First-principles data

With optB88-vdW, we obtain for NiPS3 (space group C2/m) (+1.8% shear strain between [010] and [001]) a largest spin moment on one atom of 1.056 μB. Experiment gives unstrained NiPS3 (monoclinic layered honeycomb, C2/m) an ordered moment of 1.05 μB (for Ni, quoted from earlier experiment).

Calculations on CrMoCN (space group R3m) with GGA-PBE (remark: doubtful) yield a largest spin moment on one atom of 1.325 μB.